Simulation summary

We ran HSE06+D3 on Bi6 S2 Se4 Te3 (space group P1̄) and found that its lattice parameter a is 7.261 Å, its unit-cell edge length b is 7.263 Å, its unit-cell parameter c is 10.28 Å, its density is 7.338 g/cc, its average nearest-neighbour interatomic distance is 2.857 Å and its average bond length from Bi to its 6 closest atoms is 3.018 Å. We ran rVV10 on a Nb_Mo center in ordered TiW₀.₅Mo₀.₅Te₄ (space group Pmm2) (1 in 4) and found that its lattice parameter a is 3.679 Å, its unit-cell edge length b is 13.89 Å, its unit-cell parameter c is 6.452 Å, its mean dopant–neighbour distance over the 6 closest atoms is 2.832 Å and its volumetric strain based on volume per atom is 0.496 %. We ran r²SCAN on Ag1 As1 Cu2 S2 Se2 (space group Fmm2) and found that its lattice parameter a is 8.012 Å, its unit-cell edge length b is 7.999 Å, its unit-cell parameter c is 10.49 Å, its density is 5.253 g/cc, its average nearest-neighbour interatomic distance is 2.330 Å and its average bond length from S to its 4 closest atoms is 2.341 Å. We ran HSE on a Se_O center (next to 2 Al and 1 Ti) in pseudobrookite-type Al₂TiO₅ (1 in 30) and found that its lattice parameter a is 3.465 Å, its unit-cell edge length b is 9.650 Å, its unit-cell parameter c is 10.21 Å, its mean dopant–neighbour distance over the 3 closest atoms is 2.353 Å and its volumetric strain based on volume per atom is 5.448 %. When a K_Sr center in O2 Sr1 (space group Cmcm) (1 in 12) is calculated with r²SCAN, the lattice parameter a is 5.206 Å, the unit-cell edge length b is 8.248 Å, the unit-cell parameter c is 4.919 Å, the mean dopant–neighbour distance over the 8 closest atoms is 2.662 Å and the volumetric strain based on volume per atom is 1.300 %. We ran HSE on ordered Cs₂TlRhBr₀.₅Cl₅.₅ (space group P4mm) (far pair) and found that its lattice parameter a is 10.80 Å, its unit-cell parameter c is 10.94 Å and its d_min(Br–Br) is 4.926 Å. When a S_P center in Ca1 Cd2 P2 (space group P3̄m1) (25% S) is calculated with r²SCAN, the lattice parameter a is 4.379 Å, the unit-cell parameter c is 6.877 Å, the mean dopant–neighbour distance over the 7 closest atoms is 2.863 Å and the volumetric strain based on volume per atom is 1.601 %. We ran r²SCAN on a Li_Ag center in Ag1 Al7 Ca2 (space group P4̄m2) (1 in 4) and found that its lattice parameter a is 4.266 Å, its unit-cell parameter c is 11.43 Å, its mean dopant–neighbour distance over the 4 closest atoms is 2.653 Å and its volumetric strain based on volume per atom is 0.321 %. We ran HSE on Cl4 Fr5 H2 Rb1 (space group P3m1) (far pair) and found that its lattice parameter a is 9.784 Å, its unit-cell parameter c is 12.06 Å and its d_min(Rb–Rb) is 6.825 Å. When a Ni_Cd center in Cd1 O1 (space group Fm3̄m) (1 in 16) is calculated with r²SCAN, the lattice parameter a is 4.677 Å, the mean dopant–neighbour distance over the 6 closest atoms is 2.196 Å and the volumetric strain based on volume per atom is -1.838 %. When Ta2Pt3S2Se8 (space group C2/m) is calculated with r²SCAN+D3(BJ), the lattice parameter a is 22.23 Å, the unit-cell edge length b is 3.584 Å, the unit-cell parameter c is 8.370 Å, the density is 8.505 g/cc, the average nearest-neighbour interatomic distance is 2.483 Å and the interaxial angle β in the conventional cell is 105.9 degrees. When a Se_O center (next to 2 Ba and 4 Sr) in ordered Ba₀.₂Sr₀.₈O (space group C2/m) (6.67% Se) is calculated with HSE, the lattice parameter a is 12.43 Å, the unit-cell edge length b is 3.756 Å, the unit-cell parameter c is 9.263 Å, the mean dopant–neighbour distance over the 6 closest atoms is 2.909 Å and the volumetric strain based on volume per atom is 5.106 %. We ran r²SCAN on a Hf_Ti center in Bi4 Ti1 (space group C2/c) (1 in 6) and found that its lattice parameter a is 10.36 Å, its unit-cell edge length b is 10.32 Å, its unit-cell parameter c is 5.705 Å, its mean dopant–neighbour distance over the 10 closest atoms is 3.024 Å and its volumetric strain based on volume per atom is 0.702 %. We ran r²SCAN on Al2 Au3 Ga1 (space group P2₁/m) and found that its lattice parameter a is 6.273 Å, its unit-cell edge length b is 3.469 Å and its unit-cell parameter c is 9.683 Å. We ran HSE06+D3 on S6 Sn1 Zr2 (space group P3̄m1) and found that its lattice parameter a is 3.657 Å and its unit-cell parameter c is 18.09 Å. We ran r²SCAN on a Hf_Ti center in H4 Ti2 Zr1 (space group Fd3̄m) (1 in 16) and found that its lattice parameter a is 8.154 Å, its mean dopant–neighbour distance over the 6 closest atoms is 2.007 Å and its volumetric strain based on volume per atom is 1.062 %. When an Al_Si center (site 1 of 3) in C8 Mo2 Si3 Ti3 (space group P3m1) (16.7% Al) is calculated with r²SCAN, the lattice parameter a is 3.198 Å, the unit-cell parameter c is 21.89 Å, the mean dopant–neighbour distance over the 4 closest atoms is 1.996 Å and the volumetric strain based on volume per atom is 0.979 %. When ZrHfO4 (space group I41/a) is calculated with r²SCAN, the lattice parameter a is 5.066 Å, the unit-cell parameter c is 10.40 Å, the density is 8.302 g/cc and the average nearest-neighbour interatomic distance is 2.052 Å. When β-TeI is calculated with r²SCAN+D3(BJ), the lattice parameter a is 15.70 Å, the unit-cell edge length b is 4.207 Å, the unit-cell parameter c is 12.24 Å, the density is 5.391 g/cc, the average nearest-neighbour interatomic distance is 2.899 Å and the interaxial angle β in the conventional cell is 129.1 degrees. Experiment gives it a = 15.383, b = 4.182, c = 11.999 Å (crystal structure determination, on the paper's own axes) and a density of 5.56 g/cm³ (β, single crystal, X-ray density, X-ray diffraction). When ordered HfSn₀.₅Ge₀.₅O₄ (space group Pmmm) is calculated with r²SCAN, the lattice parameter a is 3.130 Å, the unit-cell edge length b is 6.642 Å and the unit-cell parameter c is 6.749 Å. We ran r²SCAN on S substituting for P in In4PAs3 (space group Pm) (1 in 4) and found that its lattice parameter a is 6.988 Å, its unit-cell edge length b is 4.311 Å, its unit-cell parameter c is 7.461 Å, its mean dopant–neighbour distance over the 4 closest atoms is 2.671 Å and its volumetric strain based on volume per atom is 1.205 %. We ran r²SCAN on Ba4 Ga2 O1 (space group P2₁/m) and found that its lattice parameter a is 8.106 Å, its unit-cell edge length b is 7.440 Å and its unit-cell parameter c is 8.857 Å. When Cu1 Ga2 Sc2 (space group P4/mbm) is calculated with r²SCAN, the lattice parameter a is 6.482 Å, the unit-cell parameter c is 4.223 Å, the density is 5.482 g/cc, the average nearest-neighbour interatomic distance is 2.608 Å and the min. internuclear distance is 2.509 Å. When Co1 Cu3 Pd2 Sn2 (space group Pmmm) is calculated with GGA-PBEsol, the lattice parameter a is 3.830 Å, the unit-cell edge length b is 3.829 Å, the unit-cell parameter c is 7.715 Å, the density is 10.27 g/cc, the average nearest-neighbour interatomic distance is 2.700 Å and the average bond length from Co to its 12 closest atoms is 2.713 Å. When Co1 Ni2 Si3 V3 (space group P3m1) is calculated with r²SCAN, the lattice parameter a is 3.722 Å, the unit-cell parameter c is 10.04 Å, the density is 5.700 g/cc, the average nearest-neighbour interatomic distance is 2.315 Å and the min. internuclear distance is 2.281 Å. When a Cd_In center in In2 Pd9 Sb1 (space group P4/mmm) (1 in 8) is calculated with r²SCAN, the lattice parameter a is 3.996 Å, the unit-cell parameter c is 12.05 Å, the mean dopant–neighbour distance over the 12 closest atoms is 2.845 Å and the volumetric strain based on volume per atom is -0.035 %. We ran r²SCAN on MgY3O (space group R-3m) and found that its lattice parameter a is 6.839 Å and its unit-cell parameter c is 8.373 Å. When Mn1 Zn1 Zr2 (space group P4/mmm) is calculated with r²SCAN, the lattice parameter a is 4.554 Å and the unit-cell parameter c is 3.307 Å. When 2H-SnS₂ (space group P3̄m1) is calculated with r²SCAN+D3(BJ), the lattice parameter a is 3.659 Å, the unit-cell parameter c is 5.954 Å, the density is 4.397 g/cc, the average nearest-neighbour interatomic distance is 2.569 Å and the average bond length from Sn to its 6 closest atoms is 2.569 Å. As measured, SnS2 (P-3m1) has a = 3.652, c = 5.902 Å (hexagonal, single crystal, halogen-free vapor transport, 5% excess sulfur, X-ray diffraction) and a density of 4.5 g/cm³ (hexagonal). When a Sr_Ba center (8-fold site) in Ba3 Sn2 Zn2 (space group C2/m) (1 in 12) is calculated with r²SCAN, the lattice parameter a is 12.53 Å, the unit-cell edge length b is 5.076 Å, the unit-cell parameter c is 8.258 Å, the mean dopant–neighbour distance over the 8 closest atoms is 3.477 Å and the volumetric strain based on volume per atom is -1.010 %. We ran r²SCAN on an As_P center in C2 Cr4 Ge1 P1 (space group P6̄m2) (1 in 4) and found that its lattice parameter a is 3.000 Å, its unit-cell parameter c is 11.54 Å, its mean dopant–neighbour distance over the 6 closest atoms is 2.488 Å and its volumetric strain based on volume per atom is -0.438 %. When La substituting for Y in YTaN2 (space group P63/mmc) (1 in 8) is calculated with GGA-PBEsol, the lattice parameter a is 3.163 Å, the unit-cell parameter c is 11.08 Å, the mean dopant–neighbour distance over the 6 closest atoms is 2.441 Å and the volumetric strain based on volume per atom is 1.439 %.